Compound, Symmetry, Case, Theory, Remark, Result, lab value
InGaPAs, R3m, -, DFT-PBEsol, -, volume per atom 24.0 Å³/atom, -
WTe2, -, 2D sheet, DFT-PBE, -, electron affinity χ 3.62 eV, -
GaS, -, "2D sheet, biaxial in-plane strain ε = +1.5%", HSE06@PBE, -, IP 6.66 eV, -
θ-Ni2Si, P63/mmc, -, DFT-PBEsol, -, a-axis length 3.869 angstrom; lattice parameter c 4.914 angstrom; mass per unit volume 7.582 g cm⁻³; average nearest-neighbor distance 2.308 angstrom; shortest Si nearest-neighbour distance 2.234 angstrom; first-shell Si bond distance (max.) 2.549 angstrom, "a = 3.805, c = 4.89 Å (θ (Ni2In type)), density 7.91 g/cm³ (θ, hexagonal, high-temperature)"
Li2ZrF6, "P-31m, no. 162", -, DFT-PBE, -, volume per atom 11.5 Å³/atom, volume 11.12 Å³/atom (diffraction)
hexagonal WSi2, -, "(0001) plane strained biaxially by +2.4%, remaining dimensions unchanged", DFT-PBE, -, strain energy per atom 22.34 meV per atom; average in-plane stress (tensile positive) 10.34 GPa, -
CuAlSSe, Cc, on the lattice of CuGaSSe, DFT-PBEsol, -, average nearest-neighbor distance 2.316 angstrom; average nearest-neighbor distance at the 4-coordinate Al site 2.353 angstrom, -
CuGaSi, "P-43m, no. 215", -, DFT-PBE, -, volume per atom 16.3 Å³/atom, -
YSc4InN6, "Cm, no. 8", -4.5% [010] uniaxial strain, DFT-r2SCAN, -, first-shell N bond distance (max.) 2.521 angstrom; average transverse strain 1.265 %, -
La2ScRuO6, "P4/mmm, no. 123", under 6 GPa pressure, DFT-r2SCAN, doubtful, largest local spin magnetic moment μ_spin 0.780 Bohr magnetons, -
In2GaP3, "P3m1, no. 156", -0.75% [0001] uniaxial strain, HSE06@PBE, -, calculated bandgap energy 1.34 eV, -
Ca2MgH4As2O10, "P-1, no. 2", -, MACE-MPA-0 (machine-learned potential), without LO-TO splitting, highest Γ-point phonon frequency 2979 cm-1, -
TiTaAl2, "Amm2, no. 38", -, PET-MAD-S 1.6 (machine-learned potential), without LO-TO splitting, highest Γ-point phonon frequency 328 cm-1, -
K2Na2OI2, "I4/mmm, no. 139", -, DFT-PBEsol, without LO-TO splitting, highest Γ-point phonon frequency 385 cm-1, -
NdIr3B2, P6/mmm, +2.4% uniaxial strain along [11-20], MACE-MPA-0 (machine-learned potential), -, volume per atom 14.0 Å³/atom, -
MgZnSe2, P3m1, +1.6% biaxial strain in the (0001) plane, DFT-PBEsol, without LO-TO splitting, highest Γ-point phonon frequency 286 cm-1, -
TiVO4, "Pnc2, no. 30", -3% [001] uniaxial strain, DFT-r2SCAN, -, lattice parameter c 5.313 angstrom, -
ordered In0.5Ga0.5S, "P-6m2, no. 187", under 1.5 GPa pressure, r2SCAN+D3(BJ)-ATM, -, calculated bandgap energy 1.56 eV, -
Te, "C2/m, no. 12", -, PW91, -, mean magnitude of the group velocity on the Fermi surface 5.784 10⁵ m/s, -
EuNi2Ge2, "I4/mmm, no. 139", -0.5% [110] uniaxial strain, SevenNet-l3i5 (machine-learned potential), -, volume per atom 17.2 Å³/atom, -
FeCd13, "C2/m, no. 12", -, PET-OMat-S (machine-learned potential), -, volume per atom 21.8 Å³/atom, -
Ga2AlP3, "I-4m2, no. 119", "(001) plane strained biaxially by +1.5%, remaining dimensions unchanged", GFN1-xTB (tight binding), -, strain energy per atom 4.677 meV per atom; average in-plane stress (tensile positive) 2.193 GPa, -
SrAgSeBr, "P4/nmm, no. 129", -, DFT-PBE, without LO-TO splitting, highest Γ-point phonon frequency 164 cm-1, -
CsPbClI2, "Pmmm, no. 47", under 2 GPa pressure, DFT-PBE, -, volume per atom 41.0 Å³/atom, -